r²SCAN+rVV10 predicts that monoclinic TlB₃O₅ (C2/c, #15) has a volume of 10.6 Å3/atom. As measured, TlB3O5 (P212121) has a volume of 12.18 Å³/atom (diffraction).
HSE06 gives SnSiTe3 (P-31m) a theoretical E_g of 0.00 eV.
r2SCAN predicts that hexagonal Sr₃Sn₅ (P-62m, #189) has a calculated density of 5.43 g/cm3, a formation energy with respect to competing phases of 30 meV/atom, a cohesive energy of 3.32 eV per atom and a D(E_F) of 0.40 per eV per atom.
spin-polarised G0W0 from HSE06 predicts that monoclinic CrF₂ (P2₁/c, #14) has a HSE06+G0W0 offset of the lowest empty d level above the conduction band minimum of 1.09 eV.
r2SCAN gives monoclinic Zn₃Ga₂Te₆ (C2, #5) a volume of 30.0 Å3/atom.
r2SCAN predicts that cubic CrAs (F-43m, #216) has an E_f of -0.01 eV per atom.
r2SCAN predicts that monoclinic K₃PbF₇ (Cm, #8) has an energy required to liberate one F₂ molecule of 4.49 eV per molecule and a mass loss as F₂ in the first decomposition step of 4.2 %.
r²SCAN+rVV10 predicts that Cs5V2Cl9 (F222) has a volume of 32.0 Å3/atom.
r²SCAN+rVV10 gives LiReO4 (Cmcm) a volume of 12.8 Å3/atom. In experiments on LiReO4 (P-1), the volume is 14.47 Å³/atom (diffraction).
PBE predicts that monoclinic Na₅Hg₃ (C2/m, #12) has an E_f of -0.21 eV per atom.
r²SCAN+U+rVV10 gives CdI2-type CoBr₂ a volume of 24.7 Å3/atom.
r²SCAN+rVV10 gives Na3As-type Na₃Sb an E_f of -0.56 eV per atom. Measurements on it find a formation enthalpy of -219.5 kJ/mol (298 K).